{"formula": "HfTiVN3", "sg": "P3m1", "xc": "PET-OMat-S (machine-learned potential)", "remark": "without LO-TO splitting", "highest Γ-point phonon frequency [cm⁻¹]": 555}
{"formula": "C15 LaNi2", "sg": "Fd-3m", "case": "(111)-plane biaxial strain: +1%", "xc": "MACE-MPA-0 (machine-learned potential)", "remark": "without LO-TO splitting", "highest Γ-point phonon frequency [cm⁻¹]": 191}
{"formula": "Fe3Sn", "sg": "Fm-3m", "xc": "MACE-MPA-0 (machine-learned potential)", "remark": "without LO-TO splitting", "highest Γ-point phonon frequency [cm⁻¹]": 225}
{"formula": "CsCl-type CoSi", "sg": "Pm-3m", "case": "+3.6% biaxial strain in the (111) plane", "xc": "r²SCAN", "remark": "without LO-TO splitting", "highest Γ-point phonon frequency [cm⁻¹]": 356, "experiment": "unstrained CoSi (P213): highest zone-centre phonon 420 cm⁻¹ (single crystal, infrared reflectivity)"}
{"formula": "wurtzite gallium nitride", "case": "(0001)-plane biaxial strain: +1.2%", "xc": "SevenNet-0 (machine-learned potential)", "remark": "without LO-TO splitting", "highest Γ-point phonon frequency [cm⁻¹]": 629, "experiment": "unstrained GaN (P63mc): highest zone-centre phonon 692 cm⁻¹ (300 K, inelastic x-ray scattering)"}
{"formula": "BAlSb2", "sg": "P-4m2", "case": "+2.4% [110] uniaxial strain, lateral dimensions fixed", "xc": "MACE-MPA-0 (machine-learned potential)", "remark": "without LO-TO splitting", "highest Γ-point phonon frequency [cm⁻¹]": 398}
{"formula": "ZrGeSi2O8", "sg": "R3m", "xc": "MACE-MPA-0 (machine-learned potential)", "remark": "without LO-TO splitting", "highest Γ-point phonon frequency [cm⁻¹]": 1099}
{"formula": "ordered NbS0.5Se1.5", "sg": "P3m1", "xc": "GFN1-xTB (tight binding)", "remark": "without LO-TO splitting", "highest Γ-point phonon frequency [cm⁻¹]": 318}
{"formula": "WSO6", "sg": "P6/mmm", "xc": "PET-OMat-S (machine-learned potential)", "remark": "without LO-TO splitting", "highest Γ-point phonon frequency [cm⁻¹]": 1080}
{"formula": "Ga3As2Bi", "sg": "I-4m2", "xc": "PBE", "remark": "without LO-TO splitting", "highest Γ-point phonon frequency [cm⁻¹]": 230}
{"formula": "wurtzite InAs", "sg": "P63mc", "xc": "PW91", "remark": "without LO-TO splitting", "highest Γ-point phonon frequency [cm⁻¹]": 201, "experiment": "InAs (P63mc): highest zone-centre phonon 217.2 cm⁻¹ (nanostructure, 78 K, Raman scattering)"}
{"formula": "IrCu2", "sg": "I4/mmm", "xc": "MACE-MPA-0 (machine-learned potential)", "remark": "without LO-TO splitting", "highest Γ-point phonon frequency [cm⁻¹]": 207}
{"formula": "Zr10AlIn6Sn", "sg": "P-31m", "xc": "SevenNet-l3i5 (machine-learned potential)", "remark": "without LO-TO splitting", "highest Γ-point phonon frequency [cm⁻¹]": 272}
{"formula": "Sb4GaVSe10", "sg": "Cm", "xc": "PBE", "remark": "without LO-TO splitting", "highest Γ-point phonon frequency [cm⁻¹]": 348}
{"formula": "NbV", "sg": "Cmmm", "case": "(010)-plane biaxial strain: +1.2%", "xc": "PBE", "remark": "without LO-TO splitting", "highest Γ-point phonon frequency [cm⁻¹]": 218}
{"formula": "RbLaSn2O6", "sg": "I-42m", "xc": "SevenNet-l3i5 (machine-learned potential)", "remark": "without LO-TO splitting", "highest Γ-point phonon frequency [cm⁻¹]": 669}
{"formula": "ordered Si0.125Ge0.875", "sg": "Pmm2", "case": "[100], [010] shear strain component = +2.25%", "xc": "PBE", "remark": "without LO-TO splitting", "highest Γ-point phonon frequency [cm⁻¹]": 372}
{"formula": "delafossite CuInO2", "sg": "R-3m", "case": "-3% biaxial strain in the (0001) plane", "xc": "PET-OMat-S (machine-learned potential)", "remark": "without LO-TO splitting", "highest Γ-point phonon frequency [cm⁻¹]": 636, "experiment": "unstrained CuInO2 (3-layer polytype, R-3m): highest zone-centre phonon 678 cm⁻¹ (powder, Raman)"}
{"formula": "xenotime yttrium phosphate", "case": "[100], [001] shear strain component = +4.5%", "xc": "PBEsol", "remark": "without LO-TO splitting", "highest Γ-point phonon frequency [cm⁻¹]": 1040, "experiment": "unstrained YPO4 (I41/amd): highest zone-centre phonon 1058 cm⁻¹ (Raman)"}
{"formula": "Pb2ScTaO6 (lead scandium tantalate)", "sg": "P4/mmm", "case": "with the lattice vectors of Ba2ScTaO6", "xc": "SevenNet-0 (machine-learned potential)", "remark": "without LO-TO splitting", "highest Γ-point phonon frequency [cm⁻¹]": 690, "experiment": "unstrained Pb2ScTaO6 (Fm-3m): highest zone-centre phonon 823 cm⁻¹ (single crystal, Raman scattering)"}
{"formula": "GeSi3", "sg": "P3m1", "xc": "LDA", "remark": "without LO-TO splitting", "highest Γ-point phonon frequency [cm⁻¹]": 500, "experiment": "Si0.75Ge0.25 (diamond-type random alloy, Fd-3m): highest zone-centre phonon 502 cm⁻¹ (film, 300 K, Raman scattering)"}
{"formula": "HfSiC2", "sg": "P63mc", "xc": "r²SCAN", "remark": "without LO-TO splitting", "highest Γ-point phonon frequency [cm⁻¹]": 857}
{"formula": "HfC (hafnium carbide)", "sg": "P63mc", "xc": "PBE", "remark": "without LO-TO splitting", "highest Γ-point phonon frequency [cm⁻¹]": 654}
{"formula": "ScAlO3 (scandium aluminate)", "case": "2D sheet", "xc": "PBE", "remark": "without LO-TO splitting", "highest Γ-point phonon frequency [cm⁻¹]": 791}